Calculated properties

DFT-r2SCAN gives Sr2Rh4NiSb3 (P-4m2) a lattice parameter along the a axis of 4.410 Å and a c lattice constant of 10.69 Å.
DFT-r2SCAN predicts that an O substitutional on N in Ti3CAsN (P-3m1) (1 in 8) has a lattice parameter along the a axis of 3.150 Å, a c lattice constant of 16.67 Å, a mean distance between the dopant and its 6 nearest neighbours of 2.207 Å and a lattice volume change on a per-atom basis of 0.096 %.
DFT-PBEsol predicts that RbSbTe2 (R3m) has a lattice parameter along the a axis of 4.442 Å, a c lattice constant of 25.55 Å, a D_calc of 5.277 g/cm³, a mean nearest-neighbour (NN) spacing of 3.209 Å and a shortest interatomic distance of 3.073 Å.
DFT-HSE06 gives Na3LiWO5 (P-1) a lattice parameter along the a axis of 5.632 Å, a b-axis length of 5.982 Å, a c lattice constant of 7.640 Å, a D_calc of 4.895 g/cm³, a mean nearest-neighbour (NN) spacing of 2.020 Å and a shortest interatomic distance of 1.814 Å. Measurements on it find b = 6.025, c = 5.638 Å (single crystal, single-crystal X-ray diffraction, on the paper's own axes).
DFT-HSE06 predicts that a Cd substitutional on Mn in H2MnPCO6 (C2/m) (1 in 4) has a lattice parameter along the a axis of 6.121 Å, a b-axis length of 15.22 Å, a c lattice constant of 5.513 Å, a mean distance between the dopant and its 6 nearest neighbours of 2.318 Å and a lattice volume change on a per-atom basis of 1.959 %.
r2SCAN+D3(BJ) gives ScClI2 (C2/m) a lattice parameter along the a axis of 7.149 Å, a b-axis length of 11.72 Å, a c lattice constant of 7.199 Å, a D_calc of 3.874 g/cm³, a mean nearest-neighbour (NN) spacing of 2.688 Å and a cell angle beta (conventional cell) of 108.1 °.
DFT-r2SCAN predicts that a Ga substitutional on Si in CuInSiSe4 (I-4) (1 in 5) has a lattice parameter along the a axis of 5.806 Å, a c lattice constant of 10.49 Å, a mean distance between the dopant and its 4 nearest neighbours of 2.412 Å and a lattice volume change on a per-atom basis of 0.218 %.
DFT-HSE06 gives jimboite (Mn3B2O6) (remark: not the ground state) a lattice parameter along the a axis of 4.644 Å, a b-axis length of 5.691 Å and a c lattice constant of 8.729 Å. Experiment gives it a = 4.646, b = 5.658, c = 8.74 Å (diffraction, on the paper's own axes).